Computed values

According to GGA-PBEsol, Ta3WTi2C6 (P-3m1) (+0.5% uniaxial strain along [11-20]) has a mean atomic volume of 10.5 Å³ per atom.
According to GGA-PBEsol, Pb2HgZn2Se5 (R3m) has a mean atomic volume of 28.8 Å³ per atom.
Experimentally, unstrained FePt3 (Pm-3m) has a volume of 14.42 Å³/atom (diffraction). According to SCAN+rVV10, isoferroplatinum (FePt3) (+0.8% biaxial strain in the (001) plane) (remark: not the ground state) has a mean atomic volume of 14.2 Å³ per atom.
At the MACE-MPA-0+D3(BJ) (machine-learned potential) level, As4SO7 (P-1) shows a mean atomic volume of 17.2 Å³ per atom.
At the SevenNet-l3i5 (machine-learned potential) level, Co2Fe5Pd3 (P2/m) shows a mean atomic volume of 13.0 Å³ per atom.
At the HSE06+D3 level, C12H12As2S2 (P-1) (at 3 GPa) shows a mean atomic volume of 10.0 Å³ per atom.
According to HSE, Ti6PtIn (Pm-3) (at 3 GPa) has a mean atomic volume of 16.4 Å³ per atom.
Experiment gives AgInTe2 (I-42d) a volume of 33.02 Å³/atom (diffraction). At the GGA-PBEsol level, chalcopyrite AgInTe2 shows a mean atomic volume of 33.0 Å³ per atom.